When InAl2PAs2 (space group I-4m2) (-1% uniaxial strain along [110]) is calculated with LDA, the calculated minimum direct band gap is 1.200 eV.
We ran MS-PBEl on Cu3NbS2Te2 (space group Cmm2, orthorhombic) and found that its calculated minimum direct band gap is 1.554 eV.
When FrInO2 (space group I-42d, tetragonal) (+1% uniaxial strain along [100]) is calculated with HSE06, the calculated minimum direct band gap is 3.064 eV.
When Ag2HfSe3 (space group Imm2, orthorhombic) is calculated with HSE06, the calculated minimum direct band gap is 2.353 eV.
When CsBa2F5 (space group I4/mmm, tetragonal) is calculated with HSE06, the calculated minimum direct band gap is 7.956 eV.
We ran TPSSh on HgZnCdSe3 (space group Cc) (+2% uniaxial strain along [010]) and found that its calculated minimum direct band gap is 0.892 eV.
When TaMnCoAl (space group F-43m, cubic) (at 4.5 GPa) is calculated with r2SCAN0, the calculated minimum direct band gap is 2.557 eV.
We ran GW (G₀W₀@HSE06) on Hf3SnO8 (space group P2, monoclinic) and found that its calculated minimum direct band gap is 6.273 eV.
When NaAlSe2 (space group C2, monoclinic) (+2.4% uniaxial strain along [010]) is calculated with LDA, the calculated minimum direct band gap is 2.557 eV.
When CuCd2GaTe4 (space group I-42m) is calculated with HSE06, the calculated minimum direct band gap is 1.278 eV.
When MgZn2O3 (space group Immm, orthorhombic) is calculated with HSE06, the calculated minimum direct band gap is 4.232 eV. Experimentally, MgZn2O3 (alloy, P63mc) has a band gap of 3.99 eV (film, optical transmission).
We ran GW (G₀W₀@r2SCAN) on A-type lanthana (+2.4% shear strain between [0001] and [11-20]) and found that its calculated minimum direct band gap is 5.832 eV. Experimentally, La2O3 (C-form, Ia-3) has an optical gap of 5.6 eV (film, onset of strong absorption, UV absorption edge).
We ran evGW0@r2SCAN on silver indium telluride (AgInTe2) (space group I-42m, tetragonal) (-0.5% biaxial strain in the (110) plane) and found that its calculated minimum direct band gap is 1.947 eV. In experiments on unstrained AgInTe2 (I-42d), the smallest direct gap is 1.12 eV (300 K, absorption).
When BaZrAsPO8 (space group Cm, monoclinic) (-2.4% biaxial strain in the (001) plane) is calculated with mBJ, the calculated minimum direct band gap is 5.382 eV.
When BaScGeF (space group P4/nmm, tetragonal) is calculated with HSE06, the calculated minimum direct band gap is 1.430 eV.
We ran HSE06 on Cd2HgS2Te (space group Imm2, orthorhombic) (-1.5% biaxial strain in the (010) plane) and found that its calculated minimum direct band gap is 0.845 eV, its strain energy E_s is 3.358 meV atom⁻¹ and its mean biaxial stress (tension positive) is -1.253 GPa.